Simulation summary

At the DFT-PBE level, MgMnS2 (space group Cm) (remark: not the ground state) shows a largest spin moment on one atom of 4.208 μB. At the DFT-HSE06 level, the strontium zirconate (100) surface (space group Pnma, No. 62) (8.8 Å slab) shows an electron affinity of 1.75 eV. At the DFT (LDA) level, the Va_C⁰ defect (next to 3 Cr and 3 Mo) in Al2Cr2MoNbC2 (space group P3m1, No. 156) (32-atom host supercell, chemical potentials taken from the elemental phases) shows a formation energy of 1.00 eV. At the DFT-PBEsol level, a neutral Li interstitial in Se (space group P3121) (under -1% of biaxial strain in the (0001) plane, 27-atom cell) shows a largest shift of a host atom of 0.244 Å. At the DFT-PBEsol level, a (110) film of Al (about 10 Å thick, with Co for the outermost Al) shows a work function of 4.66 eV. At the DFT-PBE level, a (100)-oriented film of Mo2W3 (approx. thickness: 13 Å, orientation: {211} (parent cubic basis), substitution: Ru for outermost W) shows a density of states within about 0.2 eV of the Fermi level of 0.921 states/eV per atom. At the PW91 level, the Ca2Ge2Se3Te3 (010) surface (space group Cm, No. 8) (7.2 Å slab) shows an ionization potential of 4.84 eV. At the GLLB-SC level, CaTe2 (space group Pa-3, No. 205) shows a hole mass (harmonic mean over directions) of 1.337 m_e. According to DFT-r2SCAN, the PdCo3 (100) surface (space group Imm2, No. 44) (6.4 Å slab) has a work function of 4.44 eV. According to DFT-PBE, the C_i⁰ defect in NbTa2C3 (space group I4/mmm, No. 139) (30-atom host supercell, chemical potentials taken from the elemental phases) has a formation energy of 5.18 eV. According to DFT-PBEsol, the IrWO4 (100) surface (space group P-42_1m, No. 113) (4.6 Å slab) has a mean distance to the nearest neighbour of 1.881 Å, a distance between the film's outermost nuclei of 4.384 Å and a shortest distance between two atoms of 1.819 Å. At the MACE-MPA-0 (machine-learned potential) level, the Va_O⁰ defect (site 1 of 2) in YSi2TaO8 (space group I-4m2, No. 119) (36-atom host supercell, chemical potentials taken from the elemental phases) shows a formation energy of 5.69 eV. At the optB88-vdW level, Cd substituting for Mg (site 1 of 2) in MgZnO2 (space group P3m1) (1 in 8) shows a calculated widest gap near the Fermi level of 1.353 eV and a calculated gap between filled and empty levels of 1.353 eV. Measurements on MgZnO2 (alloy, P63mc) find a band gap of 4.5 eV (film). According to DFT-PBE, the C_N defect (next to 3 Si) in Ge3Si3N8 (space group P-6, No. 174) (1 out of 16) (remark: doubtful) has a net spin moment of the cell of 1 μB and a largest spin moment on one atom of 0.232 μB. According to DFT-r2SCAN, the Zr_La defect (8-fold site) in La5Sb3 (space group P6_3/mcm, No. 193) (1 out of 20) has a density of states within about 0.4 eV of the Fermi level of 0.906 states/eV per atom. At the DFT-PBEsol level, the ZnK4CSe (11-20) surface (space group R3m, No. 160) (11.1 Å slab) (remark: doubtful) shows a density of states within about 0.2 eV of the Fermi level of 0.194 states/eV per atom. At the DFT-PBE level, a neutral As vacancy (site 2 of 2) in Ga2Al2SbAs3 (space group Amm2) (48-atom cell, from the pure elements) (remark: doubtful: it includes the strain energy of another functional's geometry) shows a formation energy of 3.18 eV. According to DFT-PBEsol, GaBPAs (space group R3m, No. 160) has a density of states within about 0.4 eV of the Fermi level of 0.107 states/eV per atom. According to DFT-PBEsol, the Sb_Mg defect (next to 1 S and 3 Se) in Mg3SSeTe (space group P3m1, No. 156) (1 out of 12) (remark: doubtful: the moment doesn't fit the electron count, so bands are partly filled on this k-mesh) has a net spin moment of the cell of 0.765 μB and a largest spin moment on one atom of 0.193 μB. At the DFT-PBEsol level, AlInSc2YN5 (space group Imm2, No. 44) shows an electron effective mass of 0.30 m_e. According to DFT-PBE, the (010) surface of Al4P3As (space group Cm) (5.9 Å film) (remark: doubtful: it includes the strain energy of another functional's geometry) has a surface energy of 0.92 J/m2. According to DFT-PBE, the Ti2NBr (11-20) surface (space group P-6m2, No. 187) (6.2 Å slab) has a calculated band gap of 0.00 eV. At the DFT (LDA) level, a 2D sheet of rhombohedral antimony triiodide (space group R-3, No. 148) (1L nanosheet) shows an ionization potential of 6.30 eV. According to rVV10, LiSbO2 (space group P4mm, No. 99) has a calculated smallest direct gap of 1.749 eV.